Computed values

According to HSE, AlBN2 (P3m1) has a calculated minimum vertical band gap of 6.315 eV.

According to AM05, tetragonal Mo5Si3 (I4/mcm) (+1% biaxial strain in the (001) plane) has an atomic volume of 14.2 Å3/atom. In experiments on unstrained Mo5Si3 (I4/mcm), the volume is 14.17 Å³/atom (diffraction).

At the GGA-PBE level, the barium cobalt bismuth oxide BaCo2Bi2O (P4/mmm) shows a density of states N(E) averaged over approximately EF ± 0.2 eV of 1.086 states/eV per atom, a spin polarization near the Fermi level of -29.91 % and a max. atomic spin moment ms of 1.412 Bohr magnetons.

At the mBJ level, ScLaBiFeO6 (R3) (+0.8% biaxial strain in the (0001) plane) shows a max. atomic spin moment ms of 4.107 Bohr magnetons.